Computed values

| Crystal | Symmetry | Case | experimental value | Theory | Remark | Result |
|---|---|---|---|---|---|---|
| FeNbGe2 | Pmmn, No. 59 | up-up-down-down spin configuration | - | r²SCAN | - | max. atomic spin moment m_s 2.746 Bohr magnetons |
| Co3PtCu | R3m, No. 160 | - | - | EAM (force field) | - | elastic constant C44 48.92 GPa; Voigt-Reuss-Hill Poisson ratio ν_VRH 0.351; aggregate compressional wave velocity V_P 4.390 km s⁻¹; polycrystalline transverse sound velocity 2.104 km s⁻¹; Debye temperature from elastic constants 306.9 K |
| β-SnSe | Cmcm, No. 63 | (001)-plane biaxial strain: +1.5% | unstrained SnSe (orthorhombic, Pnma): hole mass = 0.15 m_e (density-of-states) | rVV10 | doubtful | hole conductivity effective mass (directional harmonic mean) 0.099 m_0 |
| La3YSc2O6 | C2/m, No. 12 | - | - | PET-OMAD-S (machine-learned potential) | - | average volume per atom 19.9 Å³ per atom |
| BeAs2 | C2/c, No. 15 | at p = 8 GPa | - | PBEsol | doubtful: the gap is so narrow that the bands may be inverted | hole conductivity effective mass (directional harmonic mean) 0.150 m_0 |
| TiCo4Pt | F-43m, No. 216 | (111)-plane biaxial strain: -0.5% | - | r²SCAN+rVV10 | doubtful | average volume per atom 12.1 Å³ per atom |
| SiO2 | Ama2, No. 40 | - | SiO2 (P42/mnm): optical gap = 8.75 eV (single crystal, 290 K, optical absorption threshold) | optB88-vdW | - | calculated minimum direct band gap 6.040 eV |
| GdScCu4 | Pnnm | - | - | SevenNet-l3i5 (machine-learned potential) | - | E_form -0.24 eV per atom |
| ScNiNS | P4/mmm, No. 123 | - | - | PBEsol | - | density of electronic states g(E) within roughly 0.4 eV on either side of the Fermi level 0.492 states/eV per atom |
| Al3B4N6As | R3m, No. 160 | - | - | vdW-DF-C09 | - | density of electronic states g(E) within roughly 0.4 eV on either side of the Fermi level 0.055 states/eV per atom |
| IrCuNi2Al4 | R-3m, No. 166 | - | - | PET-OMat-S (machine-learned potential) | - | E_form -0.62 eV per atom |
| TaNbVWTe8 | Cm, No. 8 | (100)-plane biaxial strain: +1.5% | - | PBEsol+DMFT | - | max. long-lived d moment (PM state) 1.130 Bohr magnetons; highest instantaneous on-site magnetic moment of the d electrons 2.156 Bohr magnetons; quasiparticle mass enhancement 1/Z 1.585 |
| PbH3Br | Cmc2_1, No. 36 | at p = 5 GPa | - | HSE06+D3 | - | a 6.897 Å; lattice constant b 5.485 Å; length of lattice vector c 8.213 Å; mass per unit volume 6.202 g/cm³; mean nearest-neighbour distance 1.860 Å; shortest Br–neighbor distance in the first coordination shell 2.407 Å |
| Mg2Zn5S7 | R3m, No. 160 | - | - | HSE06 | - | electron effective mass m* 0.22 m_0 |
| CuC2N3 | Cmcm, No. 63 | shear strain of +3.6% between the [001] and [100] directions | - | DD-RSH-CAM | - | calculated VBM–CBM gap 4.59 eV |
| LaCr2SiGeC | P4mm, No. 99 | - | - | PET-OMat-S (machine-learned potential) | - | elastic constant C44 99.19 GPa; Voigt-Reuss-Hill Poisson ratio ν_VRH 0.192; aggregate compressional wave velocity V_P 6.309 km s⁻¹; polycrystalline transverse sound velocity 3.896 km s⁻¹; Debye temperature from elastic constants 518.4 K |
| Re3Pt12Cu | P4/mmm | - | - | rev-vdW-DF2 | doubtful: it includes the strain energy of another functional's geometry | E_form 0.02 eV per atom |
| Pb3In4O9 | R32 | - | - | r²SCAN | - | mass per unit volume 8.563 g/cm³; mean nearest-neighbour distance 2.221 Å; a 5.835 Å; length of lattice vector c 24.17 Å; average Pb-site bond length (first coordination sphere) 2.586 Å |
| IrCo4Ag | P3m1, No. 156 | - | - | MACE-MPA-0 (machine-learned potential) | - | bulk modulus B 195 GPa |
| Sn3Zn3Se4Te2 | P3m1, No. 156 | - | - | M08-SO | doubtful | calculated VBM–CBM gap 1.43 eV |
| CCl3F3Si | C2/m | +1.6% uniaxial strain along [100] | unstrained CCl3F3Si (C2/m): volume = 21.24 Å³/atom (diffraction) | r²SCAN+D3(BJ) | - | average volume per atom 20.9 Å³ per atom |
| Co6SnTeSe | I4mm, No. 107 | spin polarization neglected | - | HSE06 | - | density of electronic states g(E) within roughly 0.4 eV on either side of the Fermi level 0.433 states/eV per atom |
| InS | P6_3/mmc, No. 194 | at p = 4 GPa | InS (orthorhombic, Pnnm) at ambient pressure: electron mass = 0.4 m_e | rev-vdW-DF2 | - | electron effective mass m* 0.13 m_0 |
| Cs2PbZn2S4 | C2/m, No. 12 | (001)-plane biaxial strain: -0.8% | - | PBEsol | - | hole conductivity effective mass (directional harmonic mean) 1.107 m_0; optical transition energy (median) 5.071 eV; strain-induced change in total energy 0.821 meV atom⁻¹; average in-plane stress (σ_xx + σ_yy)/2 (tensile > 0) -0.540 GPa |
| Hf3Pb | Pm-3n, No. 223 | - | - | PET-OMat-S (machine-learned potential) | - | modulus of rigidity (Hill average) 19.35 GPa; Young's modulus E in the Hill approximation 54.40 GPa; elastic constant C11 170.3 GPa; elastic constant C12 59.48 GPa; elastic constant C44 7.78 GPa; Voigt-Reuss-Hill Poisson ratio ν_VRH 0.406 |
| Ni5Co2Sn | I4/mmm, No. 139 | - | - | MACE-MPA-0 (machine-learned potential) | - | elastic constant C44 100.6 GPa; Voigt-Reuss-Hill Poisson ratio ν_VRH 0.300 |
| Ti2CoAl4 | Cm, No. 8 | - | - | r²SCAN | - | density of electronic states g(E) within roughly 0.2 eV on either side of the Fermi level 0.662 states/eV per atom |
| CrNi3 | Pmmm, No. 47 | - | - | PBEsol+SOC | - | calculated VBM–CBM gap 0.00 eV |
| WTiSn2Se8 | C2/m, No. 12 | cell parameters taken from WTiSn2S8 | - | r²SCAN | - | density of electronic states g(E) within roughly 0.4 eV on either side of the Fermi level 0.423 states/eV per atom |
| Hf3CuCo2 | P-3m1, No. 164 | - | - | PBEsol | - | E_form -0.30 eV per atom |
| PbZrPI | R3m, No. 160 | - | - | HSE06 | - | calculated VBM–CBM gap 0.00 eV |
| MnNi2Mg3 | P4/mmm, No. 123 | - | - | MACE-MPA-0 (machine-learned potential) | not the ground state | bulk modulus B 68 GPa |